Computed values

compound	space group	system	method	remark	result	lab value
InGaNAs	P3m1	(11-20) surface, 5.4 Å film	RPBE	doubtful: it includes the strain energy of another functional's geometry	surface energy -0.08 J/m²	-
tetragonal Fe2As	P4/nmm	neutral Fe vacancy (9-fold site), 24-atom cell	PBE	-	mean outward shift of the defect site's first shell of neighbours -0.028 Å; largest shift of a host atom 0.096 Å	-
(100)-oriented Nb1 O6 Ru1 Sr2 surface	No. 87	8.4 Å thick	PBEsol	-	mean distance to the nearest neighbour 2.042 Å; distance between the film's outermost nuclei 7.781 Å; shortest distance between two atoms 1.848 Å	-
Mo2Se3Te	Pmc21	sheet, 1 layer	PBE+D3(BJ)	doubtful	electron affinity 3.53 eV	-
zinc-blende indium monophosphide	-	-	HSEsol	-	computed band gap 1.15 eV	band gap 1.35 eV (cubic (-43m))
Co6 Ta1 Ti1	No. 123	neutral tantalum on the titanium site (TaTi), 32 atoms per supercell	LDA	-	density of states within about 0.4 eV of the Fermi level 1.129 states/eV per atom	-
GaAlN2	R-3m	neutral Al vacancy, 32-atom cell	r2SCAN	-	net spin moment of the cell 2.999 μB; largest spin moment on one atom 0.304 μB	-
InGaSb2	P3m1	(11-20) surface, 4.5 Å film	PBEsol	-	ionization potential 5.07 eV	-
Hg2SeTe	R3m	(11-20) surface, 6.7 Å film	PBEsol	-	mean distance to the nearest neighbour 2.660 Å; distance between the film's outermost nuclei 5.019 Å; shortest distance between two atoms 2.597 Å	-
Ga1 In1 S1 Se1	No. 160	two-dimensional crystal, 3 layers thick	r2SCAN+D3(BJ)	-	mean distance to the nearest neighbour 2.492 Å; height between the outermost atoms 21.20 Å; mean spacing of the layers 8.114 Å	-
Cu2 O3 Sr1	No. 65	-	PBE	-	density of states within about 0.2 eV of the Fermi level 0.322 states/eV per atom	-
(100)-oriented Mo2 Ta1 surface	No. 69	7.9 Å thick	PBEsol	-	density of states within about 0.2 eV of the Fermi level 1.125 states/eV per atom	-
SnSiC2	P63mc	Bi substituting for Sn, 25% Bi	PBE	-	lattice constant a 3.347 Å; lattice constant c 11.80 Å; mean distance from the doped site to its 4 nearest neighbours 2.526 Å; change in volume per atom 7.205 %	-
TiGeSb	-	(100) film, about 7 Å thick, with Bi for the outermost Sb	PBE	-	density of states within about 0.2 eV of the Fermi level 0.786 states/eV per atom	-
Al1 In1 N10 Sc8	No. 10	-	LAK	-	computed band gap 0.94 eV	-
(100)-oriented tetragonal molybdenum(IV) oxide surface	-	7.0 Å thick	LDA	doubtful	density of states within about 0.2 eV of the Fermi level 0.821 states/eV per atom; spin polarisation near the Fermi level 4.08 %; largest spin moment on one atom 0.584 μB	-
Fe2 Mn1 Ni7 Pd2	No. 6	aluminum-on-nickel substitution (AlNi) (site 5 of 7), 14.3% Al-doped	r2SCAN	-	density of states within about 0.4 eV of the Fermi level 0.586 states/eV per atom; spin polarisation near the Fermi level -48.49 %; net spin moment of the cell 14.45 μB; largest spin moment on one atom 3.814 μB	-
(001)-oriented calcium selenate surface	No. 88	8.7 Å thick	PBE	-	ionization potential 7.61 eV	-
Ga4 In1 Sb5	No. 8	neutral gallium vacancy (VGa) (site 4 of 4), 30-atom host supercell, chemical potentials taken from the elemental phases	r2SCAN	doubtful: it includes the strain energy of another functional's geometry	formation energy 1.77 eV	-
Cd1 Hg1 S1 Se1	No. 160	neutral mercury on the sulfur site (HgS), 28-atom host supercell, chemical potentials taken from the elemental phases	PBEsol	-	formation energy 2.97 eV	-
fcc iridium	No. 225	-	SevenNet-0 (machine-learned potential)	-	volume 14.6 Å³ per atom	volume 14.15 Å³/atom (diffraction)
germanium monoarsenide	-	two-dimensional crystal	PBEsol	-	electron affinity 3.91 eV	-
(110)-oriented Mg2 S1 Se1 surface	No. 123	10.6 Å thick	r2SCAN+rVV10	-	computed band gap 3.06 eV	-
caesium chloride	-	film with its surfaces parallel to the (110) planes, roughly 8 Å in thickness, outermost Cs sites occupied by Rb	LDA	-	mean distance to the nearest neighbour 3.332 Å; height between the outermost atoms 5.473 Å; distance from a replaced site to the nearest atom of the rest of the film 3.285 Å	-